Calculated properties

Calculations on a neutral nitrogen vacancy (V(N)) in Ge2N2O (Cm, No. 8) (30-atom cell) with DFT (PBEsol) yield a net μ_spin per cell of 0.998 μB and a maximum local spin moment of 0.173 μB.
Calculations on sodium telluride (Pnma, No. 62) with MACE-MPA-0 (machine-learned potential) yield a V/N of 29.7 Å^3/atom. In experiments on Na2Te (Fm-3m), the volume is 32.42 Å³/atom (diffraction).
With HSE06@PBE, we obtain for the (110) surface of zinc-blende AlAs (F-43m) (6.0 Å film) a calculated band gap Eg of 0.88 eV. When bulk AlAs (zincblende, F-43m) is measured, the band gap is 2.13 eV (300 K, indirect).
Calculations on the (11-20) surface of In2CN (R-3m) (5.0 Å film) with DFT (PBE) yield a surface energy per unit area of 1.20 J/m2.
With DFT (PBEsol), we obtain for ordered ZrMo0.5W1.5N3 (Cm, No. 8) a V/N of 10.6 Å^3/atom.
Calculations on a nanosheet of rhombohedral germanium selenide (R3m, No. 160) (2 layers) with rev-vdW-DF2 yield a cleavage energy Ecl of 0.75 J/m2.
Calculations on a (001) slab of cubic nickel diphosphide (Pa-3, No. 205) (5.4 Å film) with WC yield an electron affinity χ of 4.87 eV.
With r2SCAN meta-GGA, we obtain for a (110) slab of tetragonal lanthanum dicarbide (8.4 Å film) a density of states within about 0.2 eV of the Fermi energy of 0.333 states/eV per atom.
Calculations on a neutral K vacancy (7-fold site) in K2PO3F (Pnma) (28-atom cell, from the pure elements) with r2SCAN+D3(BJ) (remark: doubtful: it includes the strain energy of another functional's geometry) yield a formation enthalpy of 5.77 eV.
With DFT-LDA, we obtain for a nanosheet of alpha-silver(II) fluoride (Pbca, No. 61) (2 layers) a workfunction of 7.18 eV.
Calculations on 2H-tungsten ditelluride (P6_3/mmc, No. 194) with SCAN (remark: doubtful: it includes the strain energy of another functional's geometry) yield a formation energy per atom of -0.01 eV atom⁻¹. In the lab, WTe2 (Pmn21) shows a formation enthalpy of -38 kJ/mol (single crystal, 298.15 K, fluorine combustion calorimetry).
With DFT (PBEsol), we obtain for a germanium-for-arsenic substitution (Ge(As)) in ordered AlP0.5As0.5 (R3m, No. 160) (under +1.2% of biaxial strain in the (0001) plane ({111} on the underlying cubic axes), 1 in 7) a calculated largest spacing between adjacent energy levels near the Fermi level of 1.073 eV and a calculated occupied-unoccupied gap of 0.000 eV.
Calculations on a cadmium-for-silver substitution (Cd(Ag)) (site 1 of 2) in ordered AgO4I0.5Br0.5 (I-4, No. 82) (25% Cd) with PW91 yield a calculated largest spacing between adjacent energy levels near the Fermi level of 0.207 eV and a calculated occupied-unoccupied gap of 0.000 eV.
With EAM (force field), we obtain for TiMoAl4 (P2/m, No. 10) (remark: doubtful: it relaxed to a cell whose proportions differ from the given one's by over 8%) a V/N of 17.2 Å^3/atom.
With PET-OMat-S+D3(BJ) (machine-learned potential), we obtain for a mercury-for-gold substitution (Hg(Au)) in rubidium auride (Pm-3m, No. 221) (1 in 16) a substitution energy of -0.12 eV.
Calculations on the (11-20) surface of Sn2GeSi (R3m) (6.4 Å film, hydrogen-capped) with DFT (PBEsol) yield an IP of 4.72 eV.